Computed values

Nb4W5Mo (space group P4/mmm)
functional: LDA
density of states within about 0.2 eV of the Fermi level: 0.505 states/eV per atom

Au2CuSnTe4 (space group I-42m)
functional: OFR2
volume: 30 Å³ per atom

TaCaO2 (space group C2/m)
functional: TASK
density of states within about 0.4 eV of the Fermi level: 0.221 states/eV per atom

SrBiO3 (space group P21/c)
functional: M06-HF
calculated band gap: 6.5 eV

MgSc2ZrO6 (space group R3)
functional: MS0
remark: doubtful
hole mass (harmonic mean over directions): 3.066 m_e

In2Sr2O2S3 (space group C2/m)
functional: PBEsol
energy of formation: -1.7 eV per atom

VCdF6 (space group Fm-3m), spins ferromagnetic
functional: WC
energy of formation: -2.5 eV per atom

ordered In0.2Al0.8As0.8Sb0.2 (space group I-4m2), at 8 GPa
functional: r2SCAN
lattice constant a: 4.016 Å
lattice constant c: 28.35 Å
density: 4.679 g/cm³
mean distance to the nearest neighbour: 2.429 Å
shortest distance from In to its first shell of neighbours: 2.543 Å
longest distance from In to its first shell of neighbours: 2.543 Å

In6S2Te7 (space group C2/m)
functional: r2SCAN
mean distance from the In site to its 6 nearest neighbours: 2.973 Å

ReV (space group R-3m)
functional: r2SCAN
density of states within about 0.2 eV of the Fermi level: 0.741 states/eV per atom
mean Fermi velocity: 5.570 10⁵ m/s
energy relative to the Imma structure: 387.2 meV/atom

Be3MgGe4P8 (space group C2), -0.75% biaxial strain in the (001) plane
functional: HSE06
calculated smallest direct gap: 1.759 eV
hole mass (harmonic mean over directions): 0.319 m_e
energy relative to the unstrained cell: 1.332 meV/atom
mean in-plane stress, positive in tension: -1.478 GPa

UOS (space group P4/nmm)
functional: r2SCAN
largest spin moment on one atom: 2.007 μB
experimental value: ordered moment 1.9 μB (for U, 4.2 K, neutron diffraction at liquid-helium temperature)